LiLa2ReO6 (P21/c): theory against experiment

Curie-Weiss temperature
- experiment: -204 K
- calculated, DFT (r2SCAN): 0.27 K